Simulation summary

PBE0@PBE run on Bi2Te2Se, freestanding sheet, +0.8% equibiaxial in-plane strain finished: calculated smallest direct gap = 2.224 eV
PBEsol0 run on Li5Cl4Br (space group I4/mmm) finished: calculated smallest direct gap = 7.958 eV
PBE+D3 run on BiSbTe3, freestanding sheet, +1.5% equibiaxial in-plane strain finished: calculated smallest direct gap = 0.948 eV
HSE06@PBE run on Ca2BiNbO6 (space group Pmm2) finished: calculated smallest direct gap = 3.168 eV
PBE+D3(BJ) run on Al5NP4 (space group Imm2), +1.6% uniaxial strain along [010] finished: calculated smallest direct gap = 0.567 eV
GLLB-SC run on WMoSe4 (space group P-6m2), +2% (0001) biaxial strain, out-of-plane dimension fixed finished: calculated smallest direct gap = 1.300 eV; vs observed: unstrained WMoSe4 (alloy, P63/mmc): smallest direct gap 1.6 eV (80 K, reflectance)
LDA (VWN) run on Ga3AlSb4 (space group P-4m2) (remark: doubtful: the gap is so narrow that the bands may be crossed or inverted) finished: calculated smallest direct gap = 0.129 eV
DFT-PBE run on InGaAlP3 (space group P3m1), P3m1 starting geometry (form 1) finished: calculated smallest direct gap = 0.911 eV
r²SCAN+rVV10 run on WMoS4 (space group P-3m1), +1.5% (0001) biaxial strain, out-of-plane dimension fixed finished: calculated smallest direct gap = 1.461 eV; vs observed: unstrained WMoS4 (alloy, P63/mmc): smallest direct gap 1.92 eV (80 K, reflectance)
AM05 run on wurtzite AlP (space group P6_3mc) finished: calculated smallest direct gap = 2.300 eV; vs observed: AlP (zincblende, F-43m): smallest direct gap 3.62 eV (300 K, excitonic gap, photoluminescence)
GW (G0W0 from PBEsol) run on MgZn3O4 (space group P3m1), ε_biax = +1% in the (0001) plane finished: calculated smallest direct gap = 2.526 eV; vs observed: Mg0.25Zn0.75O (alloy, wurtzite, P63mc): band gap 3.8 eV (film, 300 K, optical absorption)
DFT (LDA) run on Al2PAs (space group R3m), at 6 GPa finished: calculated smallest direct gap = 2.030 eV
WC run on La2Y2Lu2O9 (space group P3m1) finished: calculated smallest direct gap = 3.636 eV
DFT-HSE06 run on Na2Cu4S3 (space group C2/m), ε_biax = -2.4% in the (010) plane finished: calculated smallest direct gap = 1.021 eV
DFT-PBEsol run on CdMg3O4, freestanding sheet finished: calculated smallest direct gap = 2.521 eV
HSE06@PBE run on SnGeO4 (space group Cmmm), shear strain of +1.5% between the [100] and [001] directions finished: calculated smallest direct gap = 2.773 eV
HSE06@PBE run on PbF4 (space group I4/mmm), at 2 GPa finished: calculated smallest direct gap = 4.140 eV
PBE0@PBE run on Rb2TaNbO6 (space group Pmm2) finished: calculated smallest direct gap = 5.511 eV
rev-vdW-DF2 run on Ge2BiSbTe5 (space group R3m), at 3 GPa (remark: doubtful: the gap is so narrow that the bands may be crossed or inverted) finished: calculated smallest direct gap = 0.234 eV
DFT-HSE06 run on Ge2SeTe (space group P3m1), uniaxial strain ∥ [11-20]: +1.5% finished: calculated smallest direct gap = 0.604 eV
WC run on LuCl3 (space group P63/m) finished: calculated smallest direct gap = 3.762 eV
DFT-PBEsol run on Tl2SrGeI6 (space group P4/mmm), at 1.5 GPa finished: calculated smallest direct gap = 1.077 eV
PBE0@PBE run on Cd4SSe3 (space group Pm) finished: calculated smallest direct gap = 2.244 eV
HSE06@PBE run on KI (space group Pm-3m) finished: calculated smallest direct gap = 4.751 eV; vs observed: KI (rocksalt, Fm-3m): band gap 6.2 eV